First-principles data

| Compound | Symmetry | System | Method | Remark | Mean atomic volume [Å³ per atom] | measured |
|---|---|---|---|---|---|---|
| GeBiGaSe4 | I-4m2, tetragonal | - | SevenNet-l3i5 (machine-learned potential) | - | 25.5 | - |
| tantalum carbide (TaC) | F-43m, cubic | - | LAK | - | 14.3 | TaC (Fm-3m): volume 11.04 Å³/atom (diffraction) |
| NaBiS2 | Fdd2 | - | r2SCAN | - | 24.0 | - |
| WO2 | Fm-3m | at 6 GPa | MACE-MPA-0 (machine-learned potential) | - | 10.4 | WO2 (P21/c) at ambient pressure: volume 11.09 Å³/atom (diffraction) |
| Mg4HfN4 | P-43m, cubic | - | PET-MAD-S 1.6 (machine-learned potential) | - | 12.9 | - |
| ordered Hf0.25Zr0.75O2 | Immm, orthorhombic | - | PBE | - | 13.0 | - |
| ordered In0.75Al0.25As | Pmm2, orthorhombic | - | r²SCAN+D3(BJ) | - | 26.5 | - |
| corundum-type indium oxide | - | - | WC | - | 13.0 | volume 12.61 Å³/atom (diffraction) |
| tetragonal strontium titanate | I4/mcm, tetragonal | -2% biaxial strain parallel to (001) | LDA | - | 11.2 | unstrained SrTiO3 (I4/mcm): volume 11.84 Å³/atom (diffraction) |
| TaReB | Fmmm | - | MACE-MPA-0 (machine-learned potential) | - | 12.4 | - |
| ordered Hf0.75Ti0.25N | C2/m, monoclinic | - | PBE | - | 11.3 | - |
| Hf2ZrS5Te | P3m1, trigonal | +1.6% biaxial strain parallel to (0001) | PBE+D3(BJ) | - | 23.2 | - |
| ordered Mg0.75Zn0.25O | R-3m, rhombohedral | -2.25% biaxial strain parallel to (10-10) | optB88-vdW | - | 9.4 | - |
| CdI2-type MgBr2 | P-3m1 | - | r²SCAN+D3(BJ) | - | 26.3 | - |
| SbAuNiSn | P3m1, trigonal | - | PBE | - | 20.5 | - |
| LaCrGe3 | P63/mmc | - | r²SCAN+rVV10 | doubtful | 19.3 | volume 19.20 Å³/atom (295 K, diffraction) |
| NiVSbO6 | Cc, monoclinic | - | PBEsol | not the ground state | 13.6 | - |
| Sr3FeWO7 | I4mm, tetragonal | - | CHGNet 0.3.0 (machine-learned potential) | - | 14.2 | - |
| ordered FeSe0.5Te0.5 | P-6m2, hexagonal | - | revPBE | doubtful | 18.1 | - |
| zirconium tetrachloride (ZrCl4) | P2/c, monoclinic | - | PET-OMat-S+D3(BJ) (machine-learned potential) | - | 27.7 | volume 27.82 Å³/atom (diffraction) |
| gallium nitride (GaN) | - | -2.4% [1-100] uniaxial strain | GFN1-xTB (tight binding) | - | 12.8 | unstrained GaN (P63mc): volume 11.52 Å³/atom (diffraction) |
| Mg3GaN | Pm-3m, cubic | - | PBEsol | - | 15.4 | - |
| Li3Pb | Fm-3m | - | r2SCAN | - | 18.7 | volume 18.69 Å³/atom (diffraction) |
| Na2H2OTe | Pm | -2% uniaxial strain along [010] | PBEsol | - | 17.5 | - |
| barium disilicide (BaSi2) | P6/mmm, hexagonal | - | PBEsol | - | 24.2 | volume 26.87 Å³/atom (diffraction) |
| Al4AsN3 | P-43m, cubic | - | MACE-MPA-0+D3(BJ) (machine-learned potential) | - | 12.6 | - |
| PbFe2SnO6 | Fm-3m, cubic | - | PBEsol | - | 11.0 | - |
| ZrTaC2 | R-3m, rhombohedral | - | MACE-MPA-0 (machine-learned potential) | - | 12.0 | - |
| LaYCu2Sb4 | P4mm | +2.4% biaxial strain in the (110) plane | SevenNet-l3i5 (machine-learned potential) | - | 24.7 | - |
| Ti4Ta3VC8 | C2/m, monoclinic | +2.4% [001] uniaxial strain | PBE | - | 10.6 | - |
| zinc-blende iron mononitride | F-43m, cubic | - | LDA | - | 9.0 | volume 9.99 Å³/atom (diffraction) |
| Sr2NbSnO6 | Fm-3m, cubic | - | r2SCAN | - | 13.4 | - |